Computed values

When β-As2Te3 (R-3m) is calculated with HSE06+D3, the volume per atom is 25.9 Å^3/atom. Experiment gives As2Te3 (C2/m) a volume of 28.45 Å³/atom (diffraction). We ran r²SCAN on Nb₇Pt (P4/mmm) and found that its volume per atom is 17.6 Å^3/atom. When DyBiTe₃ (R3m) is calculated with r²SCAN+rVV10, the volume per atom is 34.4 Å^3/atom. When Sc₅GeAs₂ (Pnma) is calculated with r²SCAN+rVV10, the volume per atom is 19.9 Å^3/atom.